* NbNi$_{2}$ in Immm, +1.2% biaxial strain in the (001) plane: vdW-DF-cx average volume per atom 13 Å³ per atom
* BeZn$_{2}$S$_{3}$ in Imm2, at 3 GPa: PET-OMAD-S (machine-learned potential) average volume per atom 17 Å³ per atom
* Pd in Fm-3m, +1.6% biaxial strain in the (110) plane: GFN1-xTB (tight binding) average volume per atom 16 Å³ per atom; vs measured: unstrained Pd (Fm-3m): volume = 14.75 Å³/atom (diffraction)
* ferroelectric LiTaO$_{3}$ in R3c: MS1 average volume per atom 11 Å³ per atom; vs measured: volume = 10.57 Å³/atom (293 K, diffraction)
* NaSrSb in F-43m: PET-MAD-S 1.6 (machine-learned potential) average volume per atom 37 Å³ per atom
* ordered RbGa$_{0.5}$Al$_{0.5}$O$_{2}$ in I-4: TM average volume per atom 16 Å³ per atom
* CuAuSn in F-43m: r2SCAN average volume per atom 19 Å³ per atom
* ScCo$_{3}$B$_{2}$ in P6/mmm: PBEsol average volume per atom 10 Å³ per atom; vs measured: volume = 10.23 Å³/atom (diffraction)
* CTe$_{2}$ in Pa-3, at 1.5 GPa: rev-vdW-DF2 average volume per atom 32 Å³ per atom
* Sc2SbAs in P4/mmm: LDA average volume per atom 21 Å³ per atom
* NiGa$_{2}$S$_{4}$ in C2/m: r2SCAN+rVV10 average volume per atom 19 Å³ per atom
* PbSnSSe in Pmm2: PBEsol average volume per atom 27 Å³ per atom
* Y2PdZnO6 in R-3: PBEsol average volume per atom 12 Å³ per atom
* AgInAu$_{2}$Sn$_{2}$ in R3m: PBEsol average volume per atom 23 Å³ per atom
* Fr$_{2}$AsCl$_{5}$ in I4mm, +0.75% biaxial strain in the (001) plane: r2SCAN+SOC average volume per atom 37 Å³ per atom
* NaBaAgSnS4 in I-4, at 1 GPa: r2SCAN+D3(BJ) average volume per atom 25 Å³ per atom
* NaGeAs in P6$_{3}$mc: PET-OMat-S (machine-learned potential) average volume per atom 24 Å³ per atom
* Ti$_{2}$PtPdGa$_{2}$ in P-6m2, at 12 GPa: HSE06 average volume per atom 14 Å³ per atom
* MgSnS$_{2}$ in R-3m, at 2 GPa: HISS average volume per atom 20 Å³ per atom
* MgPt$_{2}$Al in I4/mmm: PBEsol average volume per atom 15 Å³ per atom
* TlHCl2 in R-3m: PBEsol average volume per atom 32 Å³ per atom
* TiPtCu$_{4}$ in F-43m: EAM (force field) average volume per atom 13 Å³ per atom
* ordered BeZnTe$_{0.5}$Se$_{1.5}$ in Pm: PET-MAD-S 1.6 (machine-learned potential) average volume per atom 21 Å³ per atom
* AgAlS$_{2}$ in P3m1, -1.5% biaxial strain in the (0001) plane: WC average volume per atom 18 Å³ per atom; vs measured: unstrained AgAlS2 (P3m1): volume = 18.14 Å³/atom (diffraction)
* BaSrLaRuO$_{6}$ in R3, +1.5% uniaxial strain along [11-20]: r2SCAN (remark: not the ground state) average volume per atom 15 Å³ per atom
* In$_{2}$BP$_{3}$ in I-4m2, -3% uniaxial strain along [001]: PET-OMAD-S (machine-learned potential) average volume per atom 20 Å³ per atom
* Ga$_{2}$Al$_{2}$N$_{3}$P in Cmm2, +1.5% biaxial strain in the (001) plane: MS0 average volume per atom 13 Å³ per atom
* AgInTe$_{2}$ in I-42d, -0.8% biaxial strain in the (100) plane: MACE-MPA-0 (machine-learned potential) average volume per atom 35 Å³ per atom; vs measured: unstrained AgInTe2 (I-42d): volume = 33.02 Å³/atom (diffraction)
* tetragonal SiS$_{2}$: r2SCAN+D3(BJ) average volume per atom 22 Å³ per atom; vs measured: volume = 21.34 Å³/atom (diffraction)
* InGa$_{5}$Bi$_{6}$ in P3m1, -1% biaxial strain in the (0001) plane: r2SCAN average volume per atom 33 Å³ per atom
* ordered Hf$_{0.5}$Ti$_{0.5}$TaGe in I4mm: GAM average volume per atom 18 Å³ per atom
* anatase TiO$_{2}$ in I4$_{1}$/amd: PBEsol+U average volume per atom 12 Å³ per atom; vs measured: volume = 11.36 Å³/atom (diffraction)